Calculations on AgErTe2 in #156 with DFT-HSE06 (remark: 4f levels left out) yield a calculated minimum vertical gap between the valence and conduction bands of 2.53 eV.

Calculations on MgNaCsO2 in #15 with DFT-HSE06 yield a calculated minimum vertical gap between the valence and conduction bands of 4.74 eV.

Calculations on CdSb2 in #98 with DFT-HSE06 yield a calculated minimum vertical gap between the valence and conduction bands of 0.75 eV.

Calculations on Cr2La2O5N in #1 with r2SCAN+rVV10 yield a calculated minimum vertical gap between the valence and conduction bands of 0.52 eV.

With DFT-HSE06, we obtain for Bi2Sr2O3S2 in #5 a calculated minimum vertical gap between the valence and conduction bands of 2.59 eV.

With r2SCANh, we obtain for HfZnLu2O6 in #36 a calculated minimum vertical gap between the valence and conduction bands of 5.00 eV, a calculated band gap with SOC of 4.99 eV, a crystal density of 9.61 g/cm3 and a formation energy with respect to competing phases of 34 meV per atom.

Calculations on NaPS3 in Cc with DFT-HSE06 yield a calculated minimum vertical gap between the valence and conduction bands of 3.75 eV.

Calculations on TiLi2S3 in #12 with DFT-HSE06 yield a calculated minimum vertical gap between the valence and conduction bands of 1.78 eV, a crystal density of 2.69 g/cm3 and a formation energy with respect to competing phases of -35 meV per atom.

Calculations on FeAsTe in #14 with DFT-HSE06 yield a calculated minimum vertical gap between the valence and conduction bands of 1.61 eV.

Calculations on NaNdTe2 in Fd-3m with DFT-PBE (remark: 4f levels left out) yield a calculated minimum vertical gap between the valence and conduction bands of 1.06 eV.

Calculations on ScAuO2 in #194 with r2SCAN+rVV10 yield a calculated minimum vertical gap between the valence and conduction bands of 2.30 eV.

Calculations on HfZnTeO6 in #150 with r2SCANh yield a calculated minimum vertical gap between the valence and conduction bands of 4.94 eV, a calculated band gap with SOC of 4.88 eV, a crystal density of 7.52 g/cm3 and a formation energy with respect to competing phases of -40 meV per atom.

With DFT-HSE06, we obtain for double perovskite ZnSr2TeO6 in #87 a calculated minimum vertical gap between the valence and conduction bands of 3.51 eV. In the lab, ZnSr2TeO6 (C2/m) shows a band gap of 4.14 eV (powder, 298 K, diffuse reflectance).

With r2SCAN+U, we obtain for CoFeO(AsO4) in C2/c a calculated minimum vertical gap between the valence and conduction bands of 1.96 eV.

Calculations on Be2ZnN2 in #166 with DFT-HSE06 yield a calculated minimum vertical gap between the valence and conduction bands of 2.88 eV and a crystal density of 4.17 g/cm3.

With HSEsol, we obtain for BiSb3Cl2 in #62 a calculated minimum vertical gap between the valence and conduction bands of 0.91 eV, a calculated band gap with SOC of 0.79 eV, a crystal density of 5.52 g/cm3 and a formation energy with respect to competing phases of 56 meV per atom.

Calculations on LiAuO2 in I4122 with DFT-r2SCAN yield a calculated minimum vertical gap between the valence and conduction bands of 1.98 eV.

With DFT-r2SCAN, we obtain for In2S3 in C2/m a calculated minimum vertical gap between the valence and conduction bands of 0.94 eV. As measured, In2S3 (β, I41/amd) has a smallest direct gap of 2.03 eV (300 K, optical).

Calculations on LiO3 (lithium ozonide) in #36 with DFT-r2SCAN yield a calculated minimum vertical gap between the valence and conduction bands of 1.74 eV.

With DFT-HSE06, we obtain for B2SeS2 in #8 a calculated minimum vertical gap between the valence and conduction bands of 2.20 eV.

Calculations on Ta2SrCs2O7 in #139 with DFT-HSE06 yield a calculated minimum vertical gap between the valence and conduction bands of 4.18 eV.

Calculations on ZnLiF3 in #62 with DFT-r2SCAN yield a calculated minimum vertical gap between the valence and conduction bands of 4.89 eV.

Calculations on Au2CuTlS2 in #162 with DFT-HSE06 yield a calculated minimum vertical gap between the valence and conduction bands of 1.86 eV, a crystal density of 7.54 g/cm3 and a formation energy with respect to competing phases of 20 meV per atom.

Calculations on MnWO4 (manganese(II) tungstate) in #109 with DFT-PBEsol yield a calculated minimum vertical gap between the valence and conduction bands of 0.20 eV.

Calculations on CaSeO4 in I41/a with DFT-HSE06 yield a calculated minimum vertical gap between the valence and conduction bands of 5.96 eV, a crystal density of 4.05 g/cm3 and a formation energy with respect to competing phases of 13 meV per atom. Experimentally, CaSeO4 (I41/a) has a density of 3.93 g/cm³ (tetragonal).

With DFT-HSE06, we obtain for SnAuCs2 in #115 a calculated minimum vertical gap between the valence and conduction bands of 1.46 eV.

With DFT-HSE06, we obtain for cubic calcium hexafluorozirconate a calculated minimum vertical gap between the valence and conduction bands of 9.26 eV.

Calculations on baddeleyite-type hafnia with DFT-HSE06 yield a calculated minimum vertical gap between the valence and conduction bands of 5.76 eV. Measurements on it find a smallest direct gap of 5.61 eV (monoclinic, powder, 300 K, diffuse reflectance).

Calculations on BiBaO2Cl in #123 with DFT-HSE06 yield a calculated minimum vertical gap between the valence and conduction bands of 3.18 eV. As measured, BiBaO2Cl (Cmcm) has a band gap of 3.71 eV (powder, UV-vis diffuse reflectance).

With DFT-HSE06, we obtain for BiAgCl6 in #148 a calculated minimum vertical gap between the valence and conduction bands of 0.07 eV.

Calculations on AlKSiS4 in #89 with DFT-HSE06 yield a calculated minimum vertical gap between the valence and conduction bands of 4.60 eV.

With DFT-HSE06, we obtain for TcK2OF4 in #123 a calculated minimum vertical gap between the valence and conduction bands of 3.31 eV and a crystal density of 3.16 g/cm3.